1. RhAuSn<sub>2</sub> (space group P-3m1, #164): r2SCAN+rVV10 cell volume per atom 20.4 Å³ per atom
2. Ag<sub>5</sub>Sn (space group R32, #155), (10-10) biaxial strain, ε = +1.2%: r2SCAN+D3(BJ)-ATM cell volume per atom 18.2 Å³ per atom
3. SrCu<sub>2</sub>In<sub>5</sub> (space group C2/m, #12): r2SCAN cell volume per atom 22.9 Å³ per atom
4. AgCuHgSiSe4 (space group I-4): LDA cell volume per atom 23.0 Å³ per atom
5. LiO (space group P4<sub>2</sub>/mnm, #136), at 12 GPa: r2SCAN+D3(BJ)-ATM cell volume per atom 7.7 Å³ per atom; vs experiment: LiO (P63/mmc) at ambient pressure: volume = 8.47 Å³/atom (diffraction)
6. SrIrO<sub>6</sub>I (space group P312, #149): BLYP cell volume per atom 16.1 Å³ per atom
7. Ti<sub>3</sub>Ru<sub>3</sub>C<sub>2</sub>N<sub>4</sub> (space group P3m1, #156): HSE06 cell volume per atom 9.9 Å³ per atom
8. wurtzite CdSe, -1.5% axial strain in the [11-20] direction: PBEsol cell volume per atom 28.0 Å³ per atom; vs experiment: unstrained CdSe (P63mc): volume = 28.05 Å³/atom (diffraction)
9. rutile SnO<sub>2</sub>, (100) biaxial strain, ε = -1.2%: rigid-ion Morse (force field) cell volume per atom 11.8 Å³ per atom; vs experiment: unstrained SnO2 (P42/mnm): volume = 11.92 Å³/atom (diffraction)
10. Hf<sub>2</sub>SnSSe<sub>5</sub> (space group Cm, #8), +3% axial strain in the [010] direction: r2SCAN+D3(BJ) cell volume per atom 25.9 Å³ per atom
11. chalcopyrite AgAlSe2 (space group I-42d), +1% uniaxial strain along [001]: HSE06 cell volume per atom 24.8 Å³ per atom; vs experiment: unstrained AgAlSe2 (I-42d): volume = 23.83 Å³/atom (diffraction)
12. C15 NbCr<sub>2</sub> (space group Fd-3m, #227): PET-OMAD-S (machine-learned potential) cell volume per atom 13.5 Å³ per atom; vs experiment: volume = 14.13 Å³/atom (diffraction)
13. BaPdZn<sub>2</sub> (space group R-3m, #166), (0001) biaxial strain, ε = +3.6%: r2SCAN cell volume per atom 25.3 Å³ per atom
14. LaYO<sub>2</sub>H<sub>2</sub> (space group P-4m2, #115), superlattice, 1/1 stacking: SevenNet-0 (machine-learned potential) cell volume per atom 13.7 Å³ per atom
15. AlIn<sub>3</sub>NP<sub>3</sub> (space group Cm, #8): GFN1-xTB (tight binding) cell volume per atom 22.5 Å³ per atom
16. MnPt<sub>2</sub> (space group Immm, #71): HSE12s (remark: not the ground state) cell volume per atom 15.5 Å³ per atom
17. CdGePBi (space group I2<sub>1</sub>2<sub>1</sub>2<sub>1</sub>, #24): PBEsol cell volume per atom 27.3 Å³ per atom
18. La2AsBi (space group R-3m): PBEsol cell volume per atom 31.7 Å³ per atom
19. Hf6NiSb2 (space group P-62m): HSE06 cell volume per atom 20.5 Å³ per atom
20. h-BN (space group P6<sub>3</sub>/mmc, #194), +0.75% axial strain in the [1-100] direction: LDA cell volume per atom 8.8 Å³ per atom; vs experiment: unstrained BN (P63/mmc): volume = 9.04 Å³/atom (diffraction)
21. ZrNbAs (space group I4/mmm, #139): r2SCAN+SOC cell volume per atom 18.5 Å³ per atom
22. NaGaSSe (space group I2<sub>1</sub>2<sub>1</sub>2<sub>1</sub>, #24): LDA cell volume per atom 23.4 Å³ per atom
23. Ti<sub>3</sub>Co<sub>2</sub>Ir<sub>3</sub> (space group P-62m, #189): r2SCAN+rVV10 cell volume per atom 13.5 Å³ per atom
24. NbMoN (space group P4/nmm, #129), (001) biaxial strain, ε = +2%: PBEsol cell volume per atom 12.5 Å³ per atom
25. WAg<sub>5</sub> (space group R32, #155): EAM (force field) cell volume per atom 17.3 Å³ per atom
26. Rb<sub>3</sub>Bi<sub>3</sub>Te<sub>2</sub>SSe<sub>3</sub> (space group Cm, #8): PET-OMat-S (machine-learned potential) cell volume per atom 34.8 Å³ per atom
27. PbSn2Te2Se (space group C2): PET-OMAD-S (machine-learned potential) cell volume per atom 30.2 Å³ per atom
28. AuCuGa2Te4 (space group I-42m): PET-OMAD-S+D3(BJ) (machine-learned potential) cell volume per atom 27.3 Å³ per atom
29. TaIrAu (space group Imm2, #44): SevenNet-0 (machine-learned potential) (remark: doubtful: it relaxed to a cell whose proportions differ from the given one's by over 8%) cell volume per atom 17.0 Å³ per atom
30. Hg<sub>4</sub>SnSe<sub>5</sub> (space group I4/mmm, #139): r2SCAN cell volume per atom 24.2 Å³ per atom
31. Sb<sub>2</sub>SnSe<sub>5</sub> (space group P1, #1), (001) biaxial strain, ε = -0.8%: r2SCAN+D3(BJ) cell volume per atom 33.1 Å³ per atom
32. Hf3TiPd2 (space group P4mm): HSE03 cell volume per atom 18.6 Å³ per atom